Simulation summary

- D019 Fe3Ge (space group P63/mmc): r2SCAN meta-GGA unit-cell parameter a 5.175 Å, c-axis length 4.230 Å; vs experiment: a = 5.174, c = 4.222 Å (DO19 (Ni3Sn type), powder, X-ray diffraction)
- UO2F2 (space group R-3m), N(O) center, 1 in 14: rVV10 unit-cell parameter a 4.250 Å, c-axis length 14.95 Å, mean distance between the dopant and the closest atom 1.807 Å, per-atom volume change ΔV/V0 0.075 %
- BeCdSe2 (space group Pna21), I substituting for Se (site 1 of 2), 1 in 16: r2SCAN meta-GGA unit-cell parameter a 6.776 Å, b-axis length 8.130 Å, c-axis length 6.619 Å, average distance from the dopant site to its 2 nearest neighbors 2.576 Å, per-atom volume change ΔV/V0 2.525 %
- AuSeO4 (space group I-4): r2SCAN meta-GGA unit-cell parameter a 6.271 Å, c-axis length 4.460 Å, crystallographic density Dx 6.436 g/cm3, average nearest-neighbor distance ⟨dNN⟩ 1.751 Å, average distance from Se to its 4 nearest neighbors 1.671 Å
- YMnPt6 (space group P4/mmm), Cu substituting for Pt (next to 4 Mn and 8 Pt), 1 in 24: r2SCAN meta-GGA unit-cell parameter a 4.015 Å, c-axis length 7.956 Å, average distance from the dopant site to its 12 nearest neighbors 2.751 Å, per-atom volume change ΔV/V0 -0.533 %
- Mg-Sc-Hf compound Mg2Sc3Hf (space group P4/mmm), In(Mg) center, 1 in 8: r2SCAN meta-GGA unit-cell parameter a 3.249 Å, c-axis length 13.21 Å, average distance from the dopant site to its 12 nearest neighbors 3.186 Å, per-atom volume change ΔV/V0 -0.716 %
- Ba2Ca2PBiO (space group I4mm), K(Ba) center (6-fold site), 1 in 10: r2SCAN meta-GGA unit-cell parameter a 4.766 Å, c-axis length 17.64 Å, average distance from the dopant site to its 6 nearest neighbors 3.509 Å, per-atom volume change ΔV/V0 -0.292 %
- Pd2P2O7 (space group C2/c): HSE06 hybrid DFT unit-cell parameter a 13.13 Å, b-axis length 5.466 Å, c-axis length 8.025 Å
- Ag-Cu-In compound Ag2Cu3In (space group Cm): DFT (PBEsol) unit-cell parameter a 9.311 Å, b-axis length 3.145 Å, c-axis length 6.442 Å, crystallographic density Dx 9.769 g/cm3, average nearest-neighbor distance ⟨dNN⟩ 2.578 Å, cell angle beta (conventional cell) 110.1 deg
- GeSiO4 (space group I-4): r2SCAN meta-GGA unit-cell parameter a 4.961 Å, c-axis length 7.440 Å
- Rb2PdAgF6 (space group I4/mmm): DFT (PBEsol) unit-cell parameter a 6.110 Å, c-axis length 8.640 Å
- rutile-type CaCl2, Y(Ca) center, 1 in 8: r2SCAN meta-GGA unit-cell parameter a 6.407 Å, c-axis length 4.160 Å, average distance from the dopant site to its 6 nearest neighbors 2.751 Å, per-atom volume change ΔV/V0 -0.040 %
- Y6Te3Se2 (space group C2/m): r2SCAN meta-GGA unit-cell parameter a 7.182 Å, b-axis length 4.147 Å, c-axis length 20.97 Å
- Na2SnF6 (sodium tin fluoride) (space group P-31m), Pb(Na) center, 1 in 6: r2SCAN meta-GGA unit-cell parameter a 5.610 Å, c-axis length 4.771 Å, average distance from the dopant site to its 6 nearest neighbors 2.440 Å, per-atom volume change ΔV/V0 7.423 %
- beta-Bi2Ti4O11: DFT (PBEsol) unit-cell parameter a 14.68 Å, b-axis length 3.766 Å, c-axis length 10.14 Å
- Au-Cu-Sn-Bi compound AuCu5Sn5Bi (space group P1): r2SCAN meta-GGA unit-cell parameter a 4.212 Å, b-axis length 5.137 Å, c-axis length 11.19 Å
- V-W-Mo-Mn compound VWMoMn (space group F-43m), Nb(V) center, 1 in 8: r2SCAN meta-GGA unit-cell parameter a 6.062 Å, average distance from the dopant site to its 8 nearest neighbors 2.658 Å, per-atom volume change ΔV/V0 1.116 %
- Mg-La-Y compound MgLaY (space group I4mm): r2SCAN meta-GGA unit-cell parameter a 3.849 Å, c-axis length 12.86 Å, crystallographic density Dx 4.395 g/cm3, average nearest-neighbor distance ⟨dNN⟩ 3.340 Å, shortest nearest-neighbor distance 3.281 Å
- half-Heusler TaCoSn, Pb(Sn) center, 1 in 8: r2SCAN meta-GGA unit-cell parameter a 5.933 Å, average distance from the dopant site to its 4 nearest neighbors 2.599 Å, per-atom volume change ΔV/V0 0.565 %
- Ta3GeN (space group Cmcm), Bi substituting for Ge, 1 in 6: r2SCAN meta-GGA unit-cell parameter a 3.304 Å, b-axis length 10.78 Å, c-axis length 8.251 Å, average distance from the dopant site to its 8 nearest neighbors 2.876 Å, per-atom volume change ΔV/V0 2.995 %
- Sc-Co-In compound ScCo2In (space group P4/mmm): r2SCAN meta-GGA unit-cell parameter a 4.246 Å, c-axis length 3.239 Å
- ordered In0.625Ga0.375As (space group P3m1): r2SCAN meta-GGA unit-cell parameter a 8.386 Å, c-axis length 6.906 Å
- Cs2TiF4Cl2 (space group C2/m): DFT (PBEsol) unit-cell parameter a 11.25 Å, b-axis length 6.851 Å, c-axis length 7.155 Å
- CeCrS3 (cerium chromium sulfide) (space group Pnma): DFT (PBEsol) unit-cell parameter a 7.619 Å, b-axis length 3.711 Å, c-axis length 12.70 Å, crystallographic density Dx 5.333 g/cm3, average nearest-neighbor distance ⟨dNN⟩ 2.459 Å, shortest nearest-neighbor distance 2.338 Å; vs experiment: a = 7.76, b = 3.79, c = 13.16 Å (on the paper's own axes)
- Al3P2Sb (space group I-4m2), Hg(Al) center (next to 2 P and 2 Sb), 1 in 15: r2SCAN meta-GGA unit-cell parameter a 4.013 Å, c-axis length 17.45 Å, average distance from the dopant site to its 4 nearest neighbors 2.655 Å, per-atom volume change ΔV/V0 0.848 %
- ordered Sn0.125Ge0.625Si0.25 (space group P3m1), As(Si) center (site 4 of 4), 1 in 12: r2SCAN meta-GGA unit-cell parameter a 4.040 Å, c-axis length 26.71 Å, average distance from the dopant site to its 4 nearest neighbors 2.546 Å, per-atom volume change ΔV/V0 0.555 %
- cubic CaSiO3 perovskite (space group Pm-3m), Ru(Si) center, 1 in 7: r2SCAN meta-GGA unit-cell parameter a 3.620 Å, average distance from the dopant site to its 6 nearest neighbors 1.941 Å, per-atom volume change ΔV/V0 4.187 %
- HfAgZn (space group P-62m): r2SCAN meta-GGA unit-cell parameter a 7.775 Å, c-axis length 3.002 Å
- Li2VF6 (lithium vanadium fluoride) (space group P4_2/mnm): r2SCAN meta-GGA unit-cell parameter a 4.566 Å, c-axis length 8.915 Å; vs experiment: a = 4.6, c = 8.966 Å (powder X-ray diffraction)
- Ba-Li-Ag-In compound Ba2LiAg3In4 (space group P-4m2): r2SCAN meta-GGA unit-cell parameter a 4.869 Å, c-axis length 11.41 Å, crystallographic density Dx 6.535 g/cm3, average nearest-neighbor distance ⟨dNN⟩ 2.992 Å, average distance from In to its 4 nearest neighbors 2.833 Å
- CaYNi2As2 (calcium yttrium nickel arsenide) (space group P-3m1), Na(Ca) center, 1 in 4: r2SCAN meta-GGA unit-cell parameter a 3.993 Å, c-axis length 8.141 Å, average distance from the dopant site to its 12 nearest neighbors 3.131 Å, per-atom volume change ΔV/V0 0.225 %
- Bi5SbTe9 (space group P3m1): r2SCAN+D3(BJ) unit-cell parameter a 4.374 Å, c-axis length 31.29 Å